DFT results

| Crystal | Symmetry | System | Method | Volume per atom [A^3/atom] | observed |
|---|---|---|---|---|---|
| Pb₃SnSe₃Te | Amm2, no. 38 | -3% (001) biaxial strain | PBEsol | 28.0 | - |
| TaPtGe | P2₁/m, no. 11 | - | r2SCAN | 16.2 | - |
| CuSeF | C2/m, no. 12 | - | r²SCAN+D3(BJ) | 16.2 | - |
| Cs₂Ba₂PAs | P4mm, no. 99 | - | PBEsol | 42.0 | - |
| HgTe | P42/mnm | - | Stillinger-Weber (force field) | 36.3 | HgTe (F-43m): volume = 33.85 Å³/atom (diffraction) |
| Ni₇Pt₂ | P3̄1m, no. 162 | - | EAM (force field) | 11.5 | - |
| Nb₃Ru | Pm3̄n, no. 223 | +1% strain applied along the [111] axis | PBEsol | 16.6 | - |
| PbH₃BrClF | Pnma, no. 62 | at a pressure of 2 GPa | HSE06+D3(BJ) | 17.1 | - |